First-principles data

Formula & Symmetry & Case & experiment & Functional & Magnetic moment [μ_B/atom] \\
\hline
Ni3Pd & Pmmm, orthorhombic & - & Ni0.75Pd0.25 (alloy, Fm-3m): saturation moment per atom = 0.59 μB & DFT-r2SCAN & 0.68 \\
L10-ordered GaMn(110) surface & - & 3.8 Å slab & - & DFT-PBE & 1.70 \\
awaruite (FeNi3) & - & (111) face, 4.1 Å slab & - & vdW-DF-C09 & 1.19 \\
BCoNi & Ima2, orthorhombic & - & - & DFT-PBE & 0.19 \\